First-principles data

Compound  Space group  System  measured  Theory  Remark  Result
CoFeN2  P-4m2  +1.6% biaxial strain in the (001) plane  -  GGA-PBEsol  -  DOS near E_F (about ±0.2 eV) 0.657 states/eV per atom; mean Fermi velocity ⟨v_F⟩ 3.354 10⁵ m/s; strain energy 4.269 meV atom⁻¹; average in-plane stress (tensile positive) 4.420 GPa
PbCdSe2  P-6m2  -  -  rVV10  doubtful  DOS near E_F (about ±0.2 eV) 0.357 states/eV per atom
KFeSe₂  #15  -  ordered moment = 3 μB (powder, for Fe, neutron diffraction)  GGA-PBE  not the ground state  DOS near E_F (about ±0.2 eV) 0.437 states/eV per atom; spin polarisation of the electronic states near the Fermi level 51.32 %; maximum local spin moment 2.460 Bohr magnetons
TiC  #225  cell parameters taken from ZrC  -  GGA-PBEsol  -  DOS near E_F (about ±0.2 eV) 0.186 states/eV per atom; mean Fermi velocity ⟨v_F⟩ 5.167 10⁵ m/s; intraband plasma frequency ω_p (isotropic average) 3.230 eV; direction-averaged ρλ 25.97 10⁻¹⁶ Ω m²
Mn₂AlB₂ MAB phase  #65  -  ordered moment = 0.71 μB (for Mn, 1.6 K, neutron powder diffraction)  revPBE  -  DOS near E_F (about ±0.2 eV) 0.498 states/eV per atom; spin polarisation of the electronic states near the Fermi level 35.74 %; maximum local spin moment 0.426 Bohr magnetons
VMoZn₆  #123  (100) in-plane biaxial strain of +1.6%  -  GGA-PBEsol  -  DOS near E_F (about ±0.2 eV) 0.316 states/eV per atom; strain energy 3.757 meV atom⁻¹; average in-plane stress (tensile positive) 3.481 GPa
ordered In₀.₇₅Al₀.₂₅P  #47  -  -  LDA  -  DOS near E_F (about ±0.2 eV) 0.318 states/eV per atom
IrMoO₅  #38  (001) in-plane biaxial strain of -1.5%  -  GGA-PBE  -  DOS near E_F (about ±0.2 eV) 0.277 states/eV per atom; strain energy 10.90 meV atom⁻¹; average in-plane stress (tensile positive) -8.618 GPa
NiFe  Pm-3m  -  Fe0.5Ni0.5 (alloy, Fm-3m): ordered moment = 2.54 μB (single crystal, for Fe, 300 K, disordered, neutron scattering)  r²SCAN  -  DOS near E_F (about ±0.2 eV) 1.287 states/eV per atom; mean Fermi velocity ⟨v_F⟩ 3.214 10⁵ m/s; spin polarisation of the electronic states near the Fermi level -79.20 %; maximum local spin moment 3.051 Bohr magnetons
TiMoN₂  #194  +2% (0001) biaxial strain, out-of-plane dimension fixed  -  GGA-PBEsol  -  DOS near E_F (about ±0.2 eV) 0.620 states/eV per atom; strain energy 16.95 meV atom⁻¹; average in-plane stress (tensile positive) 13.75 GPa
CaF2-type CoSi₂  -  (001) in-plane biaxial strain of +1%  -  revPBE  -  DOS near E_F (about ±0.2 eV) 0.357 states/eV per atom; mean Fermi velocity ⟨v_F⟩ 7.250 10⁵ m/s; strain energy 1.626 meV atom⁻¹; average in-plane stress (tensile positive) 2.030 GPa
Pt₂SnTe₆  #164  -3% uniaxial deformation along [11̄00], cell otherwise fixed  -  PBE+D3(BJ)  -  DOS near E_F (about ±0.2 eV) 0.458 states/eV per atom; strain energy 9.725 meV atom⁻¹; uniaxial tensile stress (negative in compression) -3.994 GPa